Simulation summary

* Ti<sub>2</sub>ZrMoSi<sub>4</sub> [Pm, #6], +2.4% uniaxial strain along [100]: LDA average DOS within approximately ±0.2 eV of the Fermi level 0.515 states/eV per atom, energy difference ΔE with respect to the unstrained lattice 7.104 meV/atom, applied uniaxial stress (σ > 0 for tension) 6.408 GPa
* Ba2BiTaO6 [Amm2]: GGA-PBEsol theoretical min. direct gap 1.081 eV [expt.: Ba2BiTaO6 (R-3): band gap = 3.2 eV (film, 40 nm, optical absorption)]
* GaAlSe<sub>3</sub> [Pmn2<sub>1</sub>, #31]: MACE-MPA-0+D3(BJ) (machine-learned potential) atomic volume 26 Å^3/atom
* IrAsF [P3m1, #156], at 2 GPa: vdW-DF-cx average DOS within approximately ±0.2 eV of the Fermi level 0.897 states/eV per atom, average Fermi velocity 2.378 10⁵ m/s
* spinel MnFe<sub>2</sub>O<sub>4</sub>: GGA-PBE max. atomic spin moment m<sub>s</sub> 3.766 μ_B [expt.: ordered moment = 4.6 μB (spinel, for Mn, 4.2 K, tetrahedral A-site average, about 81% Mn, rest Fe, neutron diffraction)]
* Na<sub>2</sub>Zn<sub>2</sub>CSe [P4mm, #99], -1.2% uniaxial strain along [001]: GGA-PBEsol energy difference ΔE with respect to the unstrained lattice 0.571 meV/atom, applied uniaxial stress (σ > 0 for tension) -0.433 GPa
* Fe<sub>2</sub>Mn<sub>3</sub> [I4/mmm, #139]: PET-OMat-S (machine-learned potential) (remark: not the ground state; without LO-TO splitting) highest Γ-point phonon frequency 269 cm^-1
* wurtzite AlN: GGA-PBE C<sub>33</sub> 355.4 GPa, C<sub>44</sub> 112.1 GPa, Poisson's ratio (Hill) 0.241, Vickers hardness H<sub>V</sub> from an empirical formula 18.33 GPa, longitudinal sound velocity v<sub>l</sub> (polycrystalline) 10.55 km/s, polycrystalline transverse sound velocity 6.158 km/s [expt.: C33 = 395 GPa (hexagonal, single crystal, 298 K), C44 = 124.6 GPa (single crystal, 300 K), Poisson's ratio = 0.24 (ceramic), Vickers hardness = 1225 kgf/mm² (hexagonal), longitudinal speed of sound = 10.92 km/s (single crystal, average of measured single-crystal elastic constants), transverse speed of sound = 6.4 km/s (from the single-crystal elastic constants)]
* beta-Zn<sub>2</sub>V<sub>2</sub>O<sub>7</sub>: mBJ (remark: doubtful) hole effective mass (harmonic mean over directions) 1.530 m_e
* Cd2SeTe [P-4m2]: GGA-PBEsol E<sub>form</sub> -0.5 eV/atom
* Al4As3PO16 [I-4], +3% uniaxial strain along [001], other dimensions held: GGA-PBE (remark: doubtful) hole effective mass (harmonic mean over directions) 8.236 m_e
* HfSi<sub>3</sub>O<sub>8</sub> [C2/m, #12]: GGA-PBE electron band mass 0.76 m_e